Computed values

| crystal | space group | case | observed | method | remark | result |
|---|---|---|---|---|---|---|
| Zn₄CdMg₃S₈ | Cm | Mg-site Li (Li_Mg) (site 2 of 3), 1-in-6 replacement | - | vdW-DF3-opt1 | - | calculated width of the largest electronic gap close to E_F 2.146 eV; calculated gap between the highest occupied and lowest unoccupied levels 0.000 eV |
| CdK₂CsF₅ | Immm | neutral K-on-Cs antisite defect (K_Cs), periodic cell with 36 atoms | - | HSE | - | calculated width of the largest electronic gap close to E_F 6.308 eV; calculated gap between the highest occupied and lowest unoccupied levels 6.308 eV |
| MgMn2Cl6 | C2/m | neutral Cl vacancy (next to 2 Mg and 1 Mn), 36-atom cell | - | HSE | not the ground state; doubtful: the run may have ended in a false, metastable or unconverged electronic or spin state | calculated width of the largest electronic gap close to E_F 3.232 eV; calculated gap between the highest occupied and lowest unoccupied levels 1.273 eV; net spin magnetization integrated over the cell 39 μ_B |
| wurtzite-derived Zn₂PN₃ | - | - | band gap = 4.2 eV (powder, N K-edge X-ray emission and absorption spectroscopy) | HSE | - | calculated width of the largest electronic gap close to E_F 4.169 eV; calculated gap between the highest occupied and lowest unoccupied levels 4.169 eV |
| SrSeO₃ | Pnma | Se-site Fe (Fe_Se), 1-in-8 replacement | - | DSH | - | calculated width of the largest electronic gap close to E_F 3.760 eV; calculated gap between the highest occupied and lowest unoccupied levels 3.760 eV; net spin magnetization integrated over the cell 4 μ_B; highest spin moment of any atom 3.730 μ_B |
| ZnCd₅S₆ | Pm | neutral Cd vacancy defect (Vac_Cd) (site 4 of 5), periodic cell with 24 atoms | - | HSE | - | calculated width of the largest electronic gap close to E_F 1.760 eV; calculated gap between the highest occupied and lowest unoccupied levels 0.000 eV; net spin magnetization integrated over the cell 2 μ_B; highest spin moment of any atom 0.316 μ_B |
| TlSbP₂S₆ | P2₁ | - | band gap = 2.34 eV (powder, diffuse reflectance) | GGA-PBEsol | - | calculated width of the largest electronic gap close to E_F 1.730 eV; calculated gap between the highest occupied and lowest unoccupied levels 1.730 eV |
| ReZnF₆ | R3̄ | Zn-site Cd (Cd_Zn), 1-in-4 replacement | - | HSE | - | calculated width of the largest electronic gap close to E_F 3.869 eV; calculated gap between the highest occupied and lowest unoccupied levels 3.869 eV; net spin magnetization integrated over the cell 12 μ_B; highest spin moment of any atom 1.827 μ_B |
| ZnAuRbS₂ | C2/m | S-site As (As_S), 1-in-12 replacement | - | LDA | - | calculated width of the largest electronic gap close to E_F 1.492 eV; calculated gap between the highest occupied and lowest unoccupied levels 0.000 eV |
| Al₂O₃ | Pm | O-site F (F_O) (site 8 of 9), 1-in-18 replacement | undoped Al2O3 (α (corundum), R-3c): band gap = 9.0 eV (approximate value) | LDA | - | calculated width of the largest electronic gap close to E_F 3.365 eV; calculated gap between the highest occupied and lowest unoccupied levels 0.000 eV |
| CdZn₁₁S₂Se₁₀ | P1 | middle pair | - | HSE | - | calculated width of the largest electronic gap close to E_F 2.384 eV; calculated gap between the highest occupied and lowest unoccupied levels 2.384 eV |
| Ga₂TeSe | - | two-dimensional (2D) nanosheet | - | HISS | - | calculated width of the largest electronic gap close to E_F 2.544 eV; calculated gap between the highest occupied and lowest unoccupied levels 2.544 eV |
| CaIrO3-type MgGeO₃ | - | Ge-site Au (Au_Ge), 1-in-6 replacement | undoped MgGeO3 (Pbca): optical gap = 5.68 eV (polycrystal, 295 K, diffuse reflectance) | r²SCAN | doubtful | calculated width of the largest electronic gap close to E_F 0.986 eV |
| thortveitite-type Sc₂Ge₂O₇ | - | Sc-site Y (Y_Sc), 1-in-6 replacement | - | HSE | - | calculated width of the largest electronic gap close to E_F 6.192 eV; calculated gap between the highest occupied and lowest unoccupied levels 6.192 eV |
| rhombohedral BiAlO3 | R3c | Ta substituting for Bi, 1 in 8 | - | HSE | - | calculated width of the largest electronic gap close to E_F 3.314 eV; calculated gap between the highest occupied and lowest unoccupied levels 0.503 eV; net spin magnetization integrated over the cell 2 μ_B; highest spin moment of any atom 1.359 μ_B |
| wurtz-stannite CdCu₂SiS₄ | - | S-site C (C_S) (site 2 of 3), 1-in-16 replacement | undoped CdCu2SiS4 (wurtz-stannite, Pmn21): band gap = 2.45 eV (300 K, indirect) | GGA-PBEsol | - | calculated width of the largest electronic gap close to E_F 1.098 eV; calculated gap between the highest occupied and lowest unoccupied levels 0.000 eV |
| Nb₂Na₂Se₃S | P3m1 | neutral Se vacancy defect (Vac_Se) (site 3 of 3), periodic cell with 32 atoms | - | HSE12 | - | calculated width of the largest electronic gap close to E_F 0.982 eV; calculated gap between the highest occupied and lowest unoccupied levels 0.982 eV |
| K2GeCl6 | I4/m | neutral K vacancy, 36-atom cell | - | optPBE-vdW | doubtful: the moment doesn't fit the electron count, so bands are partly filled on this k-mesh | calculated width of the largest electronic gap close to E_F 1.907 eV; calculated gap between the highest occupied and lowest unoccupied levels 0.000 eV |
| Mo₃WS₃Te₅ | Pm | S-site P (P_S) (site 1 of 3), doped with 16.7% phosphorus | - | HSE | - | calculated width of the largest electronic gap close to E_F 0.488 eV; calculated gap between the highest occupied and lowest unoccupied levels 0.000 eV |
| Cu2ZnSnO4 | C2/m | - | - | mTASK | - | calculated width of the largest electronic gap close to E_F 1.199 eV; calculated gap between the highest occupied and lowest unoccupied levels 1.199 eV |
| KGeO₆I | P312 | - | - | TPSS | - | calculated width of the largest electronic gap close to E_F 3.215 eV; calculated gap between the highest occupied and lowest unoccupied levels 3.215 eV |
| Ga₂Ag₂Se₃Te | C2 | Se-site S (S_Se) (site 1 of 2), 1-in-12 replacement | - | DD-RSH-CAM | - | calculated width of the largest electronic gap close to E_F 1.677 eV; calculated gap between the highest occupied and lowest unoccupied levels 1.677 eV |
| ScBa₂AsO₆ | Fm3̄m | O-site N (N_O), 1-in-24 replacement | - | HSE | - | calculated width of the largest electronic gap close to E_F 2.971 eV; calculated gap between the highest occupied and lowest unoccupied levels 0.000 eV; net spin magnetization integrated over the cell 1 μ_B; highest spin moment of any atom 0.670 μ_B |
| Sn₄ZrS₆Se₄ | P3m1 | - | - | revPBE0 | - | calculated width of the largest electronic gap close to E_F 2.005 eV; calculated gap between the highest occupied and lowest unoccupied levels 2.005 eV |